DFT results

MgCa2F6 (space group P-31m, no. 162), -1.5% strain applied along the [0001] axis
functional: r²SCAN
volume: 13.3 Å³ per atom

V10InGa (space group C2/m)
functional: SG4
volume: 13.7 Å³ per atom

FeIrSi2 (space group P4/mmm)
functional: PBEsol
density of states N(E) averaged over approximately EF ± 0.2 eV: 0.428 states/eV per atom
average vF: 5.266 10⁵ m/s
GH: 93.23 GPa
Hill Young's modulus EH: 249.8 GPa
elastic stiffness c11: 348.9 GPa
elastic stiffness c12: 205.9 GPa

VNiSb (space group F-43m, no. 216), at 2.5 GPa
functional: CHGNet 0.3.0 (machine-learned potential)
lowest Γ-point phonon frequency excluding acoustic modes (imaginary reported as negative): 111.5 cm-1

V3C4 (space group Immm), on the lattice of V3B4
functional: WC
density of states N(E) averaged over approximately EF ± 0.2 eV: 0.518 states/eV per atom

Sn5Si2C (space group P3m1, no. 156), at 8 GPa
functional: GFN1-xTB (tight binding)
remark: without LO-TO splitting
highest-frequency Γ mode without LO–TO splitting: 773 cm-1

B4P3N (space group Imm2, no. 44), biaxially strained by +1% in the (010) plane
functional: rVV10
volume: 15.2 Å³ per atom

HfVP (space group P-62m)
functional: HSE06
remark: doubtful: it includes the strain energy of another functional's geometry
heat of formation: -1.23 eV/atom

L12 TiPd3 (space group Pm-3m, no. 221), biaxially strained by +2% in the (001) plane
functional: HSE06
lowest Γ-point phonon frequency excluding acoustic modes (imaginary reported as negative): 103.2 cm-1

ordered Sn0.25Ge0.75S (space group Pm, no. 6), cell parameters taken from SnGe3Se4
functional: evGW0@PBEsol
computed VBM–CBM gap: 1.91 eV
experiment: Sn0.25Ge0.75S (Pnma): band gap 1.4 eV (nanostructure, diffuse reflectance)

ordered Sn0.5Ge0.25Si0.25 (space group C2, no. 5)
functional: PET-OMat-S (machine-learned potential)
bulk modulus B: 49 GPa

LaIrSn3 (space group I4mm, no. 107)
functional: r²SCAN
elastic stiffness c33: 139.6 GPa
elastic stiffness c44: 17.54 GPa
Poisson's ratio (Hill): 0.349
polycrystalline longitudinal sound velocity: 3.730 km/s
transverse sound velocity vt of the polycrystalline aggregate: 1.796 km/s
elastic Debye temperature θD: 204.8 K

InAlB2N4 (space group Pmm2)
functional: r²SCAN
remark: without LO-TO splitting
highest-frequency Γ mode without LO–TO splitting: 918 cm-1

CsAu2F3 (space group Immm, no. 71)
functional: HSE06
remark: doubtful: it relaxed to a cell whose proportions differ from the given one's by over 8%
computed VBM–CBM gap: 1.55 eV

ordered Mg2Sn0.5Ge0.5 (space group P4/mmm, no. 123)
functional: HSE06
remark: doubtful: it includes the strain energy of another functional's geometry
energy of mixing ΔE_mix (reference states: Mg2Ge and Mg2Sn, both in space group Fm-3m): 18.20 meV/atom

Ag4Ge2S4TeSe (space group Cm, no. 8)
functional: B1WC
computed VBM–CBM gap: 1.44 eV

Cd3Zn3S5Se (space group P3m1)
functional: r2SCAN+D3(BJ)
computed VBM–CBM gap: 1.71 eV

KBa2SbO5 (space group Immm), on the lattice of KBa2BiO5
functional: GW (G0W0 from HSE06)
computed direct band gap: 4.395 eV

V6PtGa (space group Pm-3, no. 200)
functional: PBEsol
GH: 98.54 GPa
Hill Young's modulus EH: 256.2 GPa
elastic stiffness c11: 378.5 GPa
elastic stiffness c12: 131.1 GPa
elastic stiffness c44: 84.58 GPa
Poisson's ratio (Hill): 0.300

CdScInO4 (space group Imma, no. 74)
functional: r²SCAN
density ρ: 5.915 g/cm3
average nearest-neighbor distance: 2.145 angstrom
cell parameter a: 6.403 angstrom
lattice constant b: 6.467 angstrom
length of lattice vector c: 9.117 angstrom
avg. distance from In to its 6 NNs: 2.182 angstrom

Pt5Pd (space group Cmmm, no. 65), [001], [100] shear strain component = +1.5%
functional: PBEsol
lowest Γ-point phonon frequency excluding acoustic modes (imaginary reported as negative): 106.1 cm-1

Mg3Sn2ZnO6 (space group Pm, no. 6)
functional: r2SCAN+rVV10
heat of formation: -2.11 eV/atom

LaScCu2O4 (space group P-3m1, no. 164)
functional: HSE06
density ρ: 5.000 g/cm3
average nearest-neighbor distance: 1.941 angstrom
cell parameter a: 3.545 angstrom
length of lattice vector c: 11.44 angstrom
Sc-site bond length averaged over the 6 nearest neighbours: 2.232 angstrom

LiAg3I4 (space group I-42m)
functional: PBEsol
bulk modulus B: 26 GPa